1. BaFeO3 (R3m, rhombohedral): r2SCAN+U mean atomic volume 13.2 Å^3/atom; vs experiment: volume = 13.08 Å³/atom (293 K, diffraction)
2. Ba16GdSc15O40 (Pm, monoclinic): r²SCAN mean atomic volume 15.8 Å^3/atom
3. Rh6In3BiS4 (C2/c), no spin: HSE mean atomic volume 17.9 Å^3/atom
4. Pd5Au4Sn (P4/m, tetragonal): r²SCAN mean atomic volume 16.4 Å^3/atom
5. BiInTe (Pnma, orthorhombic): r2SCAN+rVV10 mean atomic volume 34.5 Å^3/atom
6. Cs2ZnTe2 (Pccm, orthorhombic): r2SCAN+rVV10 mean atomic volume 41.8 Å^3/atom
7. Bi2O5 (C2/c, monoclinic): r2SCAN+rVV10 mean atomic volume 13.3 Å^3/atom
8. ordered Ba0.5Sr2.5VO8As (P-1, triclinic): r²SCAN mean atomic volume 14.3 Å^3/atom
9. La3CoGa2 (P4/mmm, tetragonal): r²SCAN mean atomic volume 25.7 Å^3/atom
10. RbPb2I4Br (C2/m): vdW-DF3-opt2 mean atomic volume 37.1 Å^3/atom
11. TiSi2N4 (R-3m, rhombohedral): r²SCAN mean atomic volume 10.5 Å^3/atom
12. KHfO(AsO4) (Pna21): r²SCAN mean atomic volume 16.3 Å^3/atom